First-principles data

I, two-dimensional (2D) nanosheet by HSE06 (remark: doubtful: this k-mesh is coarse for a metal) => workfunction 6.03 eV
epsilon-FeSi (space group P213), +1.6% uniaxial strain along [111] by r2SCAN => lowest optical phonon frequency at Γ (imaginary shown as negative) 228.9 cm-1
TiCrC2 (space group R-3m), -1.6% biaxial strain in the (11-20) plane by SevenNet-l3i5 (machine-learned potential) => volume 9.1 Å³/atom
TiO2 (space group P3221), +0.8% biaxial strain in the (0001) plane by PBEsol => out-of-plane strain normal to (0001) -1.061 %
SnGe7 (space group R3m, #160) by PBEsol => volume 24.3 Å³/atom
Ni4SiGe3 (space group Pm, #6) by PBEsol => mean density of states in a window of roughly ±0.2 eV centred on EF 0.269 states/eV per atom
In4AlBN6 (space group P3m1, #156) by LAK => calculated band-gap energy 0.60 eV
BaCu2O2 (space group I41/amd, #141), (100)-plane biaxial strain: -3% by PBE (remark: doubtful) => average in-plane stress (σxx + σyy)/2 (tensile > 0) -4.600 GPa
NdRh3C (space group Pm-3m) by PBEsol (remark: doubtful) => formation energy per atom -0.06 eV per atom
In2CrO6 (space group P-31m, #162), uniaxial strain ∥ [0001]: -1.5% by PBEsol => volume 11.1 Å³/atom
GeSi4C4Sn (space group P3m1, #156), (10-10)-plane biaxial strain: +1% by PBEsol => calculated band-gap energy 0.00 eV
NiMn2Zn (space group P4/mmm) by revPBE (remark: without LO-TO splitting) => highest Γ-point phonon frequency 293 cm-1
hexagonal VB2, (0001)-plane biaxial strain: -1% by LDA => mean density of states in a window of roughly ±0.2 eV centred on EF 0.419 states/eV per atom, ⟨vF⟩ 4.847 10⁵ m/s
AlSc2N3 (space group C2/m, #12) by PET-MAD-S 1.6 (machine-learned potential) => volume 10.3 Å³/atom
InAlAsSb (space group R3m, #160) by PBE (remark: doubtful: it includes the strain energy of another functional's geometry) => formation energy per atom -0.18 eV per atom
Zr2CS MAX phase (space group P63/mmc), at 7.5 GPa by PBEsol => calculated band-gap energy 0.00 eV [measured: Zr2CS (211 MAX phase, hexagonal, P63/mmc) at ambient pressure: band gap = 0 eV (metallic, no gap)]